DFT results

CsNSe (space group Amm2)
functional: r2SCAN
V/N: 28.3 A^3/atom

CoNiSi2 (space group Pmn2_1), (100) in-plane biaxial strain of +1.5%
functional: SevenNet-l3i5 (machine-learned potential)
remark: doubtful: it relaxed to a cell whose proportions differ from the given one's by over 8%
V/N: 11.9 A^3/atom

SrSnBr4 (space group P4/nmm), at a pressure of 1 GPa
functional: rVV10
V/N: 30.5 A^3/atom

sodium bromide (NaBr) (space group P6_3/mmc), starting from the wurtzite structure
functional: AM05
V/N: 33.0 A^3/atom
observed: NaBr (Fm-3m): volume 26.65 Å³/atom (305 K, diffraction)

ordered In0.625Ga0.375Te (space group C2)
functional: PET-OMAD-S (machine-learned potential)
V/N: 29.4 A^3/atom

Y2Sc4AlN7 (space group Imm2), +3% [100] uniaxial strain
functional: PET-OMAD-S (machine-learned potential)
V/N: 12.0 A^3/atom

NiAs-type molybdenum mononitride, (10-10) in-plane biaxial strain of +1.5%
functional: SevenNet-l3i5 (machine-learned potential)
V/N: 10.3 A^3/atom
observed: unstrained MoN (P63mc): volume 10.01 Å³/atom (diffraction)

In2Al3Sb2As3 (space group R3m), at a pressure of 2 GPa
functional: PBEsol
V/N: 26.5 A^3/atom

GeScBiTe4 (space group I-4m2), +3% [001] uniaxial strain
functional: PBEsol
V/N: 31.5 A^3/atom

NaGaF4 (space group I-4m2)
functional: PET-MAD-S 1.6 (machine-learned potential)
V/N: 12.8 A^3/atom

In3AlGa2P6 (space group P31m)
functional: GFN1-xTB (tight binding)
V/N: 24.0 A^3/atom

GdCuSb2 (space group P4/nmm), (100) in-plane biaxial strain of -0.5%
functional: PBE
V/N: 23.2 A^3/atom

In2AlP2Sb (space group I4mm)
functional: LDA
V/N: 22.3 A^3/atom

Cd2LiGe (space group F-43m), at a pressure of 1.5 GPa
functional: PBEsol
V/N: 18.4 A^3/atom

Hf5ZrN6 (space group C2/m)
functional: MACE-MPA-0 (machine-learned potential)
V/N: 11.7 A^3/atom

Heusler Ru2TiSn
functional: r2SCAN
V/N: 15.3 A^3/atom

BaSnHf2O6 (space group P4/mmm), at a pressure of 5 GPa
functional: revPBE
V/N: 14.4 A^3/atom

ZnSn2GeO4 (space group Cm), (100) in-plane biaxial strain of +1.2%
functional: MACE-MPA-0 (machine-learned potential)
V/N: 17.4 A^3/atom

Na2MnSnTe4 (space group Cm)
functional: PBE
V/N: 29.6 A^3/atom

orthorhombic tridymite (silica) (space group C222_1), +1.5% [100] uniaxial strain
functional: Tersoff (force field)
V/N: 15.9 A^3/atom
observed: unstrained SiO2 (C2221): volume 15.08 Å³/atom (diffraction)

rocksalt zirconium nitride (space group Fm-3m), +2% [001] uniaxial strain
functional: PET-MAD-S 1.6 (machine-learned potential)
V/N: 12.3 A^3/atom
observed: unstrained ZrN (Fm-3m): volume 11.99 Å³/atom (diffraction)

LaLu2TiO6 (space group P3m1)
functional: MACE-MPA-0 (machine-learned potential)
V/N: 13.0 A^3/atom

LaLuAl2O6 (space group I-42m), (001) in-plane biaxial strain of -0.75%
functional: PBE
V/N: 10.5 A^3/atom

Sc2InAlN4 (space group Cm)
functional: PET-OMat-S (machine-learned potential)
V/N: 11.2 A^3/atom